Simulation summary

B2 PdMg by RPBE => density of states within about 0.2 eV of the Fermi level 0.430 states/eV per atom, Drude plasma energy (mean over directions) 7.492 eV, resistivity times mean free path, ρλ (mean over directions) 8.262 10⁻¹⁶ Ω m²
AlB2-type MgB2 (No. 191), -1.5% strain along the [11-20] axis, no transverse cell relaxation by r2SCAN => density of states within about 0.2 eV of the Fermi level 0.213 states/eV per atom, mean Fermi velocity 8.870 10⁵ m/s, Drude plasma energy (mean over directions) 7.141 eV, resistivity times mean free path, ρλ (mean over directions) 9.189 10⁻¹⁶ Ω m², energy relative to the unstrained cell 2.961 meV/atom, uniaxial stress, positive in tension -6.875 GPa; vs measured: MgB2 (P6/mmm): plasma energy = 6.3 eV (roughly, along c, from the spectral weight below 1.7 eV, at room temperature, by ellipsometry and reflectivity, on a single crystal)